Simulation summary

InGaNAs (space group Pmm2, No. 25); PET-OMat-S (machine-learned potential); average volume per atom: 19.5 Å³/atom
half-Heusler TbNiSb (space group F4̄3m, No. 216); PET-OMat-S (machine-learned potential); average volume per atom: 21.5 Å³/atom [observed: volume = 21.11 Å³/atom (diffraction)]
zirconium tungsten carbide Zr₂W₂C₃ (space group R3m, No. 160), +0.5% biaxial strain in the (0001) plane; PET-OMat-S (machine-learned potential); average volume per atom: 12.9 Å³/atom
GeSiO4 (space group Cmmm), -1.5% biaxial strain in the (001) plane; rigid-ion Morse (force field); average volume per atom: 8.7 Å³/atom